crystal  space group  system  functional  result  expt.
Cs3SO4H  P-43m, cubic  -  HSE06  calculated Eg^dir 4.131 eV; hole effective mass (harmonic mean over directions) 0.568 m_e  -
C6H18N8O6S2  P-1, triclinic  -  HSEsol  calculated Eg^dir 4.254 eV  -
Cd3HgSSe3  Pm, monoclinic  -  HSE06  calculated Eg^dir 1.190 eV; optical transition energy (median) 5.746 eV  -
InGa2BP4  P-42m, tetragonal  -  PBE0  calculated Eg^dir 2.181 eV  -
In4AlP4Sb  Imm2, orthorhombic  -  GAM  calculated Eg^dir 0.350 eV  -
Mg3Nb2O8  C2/m, monoclinic  uniaxial [100] strain of -3%, laterally clamped  HSE06  calculated Eg^dir 6.062 eV; optical transition energy (median) 10.10 eV  -
Zr3S5Se  R3, rhombohedral  -  HSE06  calculated Eg^dir 2.137 eV  -
LuS2  P2_1/c, monoclinic  -  r²SCANh  calculated Eg^dir 2.305 eV  -
BaSrTl4Se4  P2/m, monoclinic  using the BaSrTl4S4 cell parameters  rVV10  calculated Eg^dir 1.290 eV  -
C10H6Te2  P-1  -  DD-r²SCANH  calculated Eg^dir 3.577 eV  -
bismuth oxyfluoride  R-3m, rhombohedral  +1.5% shear deformation between [1-100] and [0001]  HSE06+D3  calculated Eg^dir 4.484 eV; energy difference ΔE with respect to the unstrained lattice 0.461 meV per atom; stress in shear 0.491 GPa  unstrained BiOF (matlockite (PbFCl) type, P4/nmm): band gap = 3.6 eV
Cs4KCuO2Se  P4/mmm, tetragonal  -  DD-r²SCANH  calculated Eg^dir 3.175 eV  -
B4P2AsSb  P3m1, trigonal  -  rSCAN  calculated Eg^dir 1.210 eV  -
YScGaN3  Imm2, orthorhombic  under 2.5 GPa  HSE06  calculated Eg^dir 2.725 eV  -
Ba3VN3  Cmcm, orthorhombic  -  evGW0@r²SCAN  calculated Eg^dir 0.325 eV  -
CsRb3P2Br10  Pmm2  -  r²SCAN+D4  calculated Eg^dir 2.750 eV  -
Cu2MgCl4  Aem2, orthorhombic  under 1.5 GPa  HSE06  calculated Eg^dir 2.995 eV  -
C6H8O5  P2/c  -  r²SCAN+rVV10  calculated Eg^dir 3.391 eV  -
ZrSn4S7Se3  P3m1  -  HSE06  calculated Eg^dir 1.900 eV  -
CO2  Pbcn  -  r²SCAN+D3(BJ)-ATM  calculated Eg^dir 7.340 eV  -
SnHgS2  P3m1, trigonal  -  HSE12  calculated Eg^dir 1.407 eV  -
C10H8FNO2S  P-1  -  rVV10  calculated Eg^dir 3.999 eV  -
C4Cl3CoO4Si  R3  +0.75% uniaxial strain along [11-20]  DD-PBE0  calculated Eg^dir 7.470 eV  -
Pb3Hg2S5  C2/m, monoclinic  -  HSE06  calculated Eg^dir 1.607 eV  -
Cd5Hg3S8  P3m1, trigonal  +0.8% biaxial strain parallel to (11-20)  r²SCAN  calculated Eg^dir 0.592 eV  -
Cs2ZnSi  Cmcm, orthorhombic  -3% biaxial strain parallel to (001), zero out-of-plane strain  HSEsol+SOC  calculated Eg^dir 0.937 eV; hole effective mass (harmonic mean over directions) 0.543 m_e  -
SnH7N3O3  P2_1/c, monoclinic  -  RS-DDH  calculated Eg^dir 7.370 eV  -
Ba2BiTaO6  R-3, rhombohedral  +1.2% shear deformation between [1-100] and [0001]  r²SCAN  calculated Eg^dir 2.916 eV  Ba2BiTaO6 (R-3): band gap = 3.2 eV (film, 40 nm, optical absorption)
WGeO4  Pnna  +2% biaxial strain in the (001) plane  PBEsol  calculated Eg^dir 1.403 eV  -
C8H20Cu2I2N4S4  P-1  -  HSE06+D3(BJ)  calculated Eg^dir 3.205 eV  -
C2F6Hg2O6S2  P-1  at 1.5 GPa  HSE06+D3  calculated Eg^dir 4.916 eV  -
C12H18Cd2Cl4N6Se2  P-1, triclinic  -  B3PW91  calculated Eg^dir 4.062 eV  -